{"compound": "sodium disulfide", "space_group": "C2/m", "observed": "NaS (R-3m): volume 26.23 Å³/atom (diffraction)", "method": "r2SCAN", "average volume per atom [Å³ per atom]": 20.8}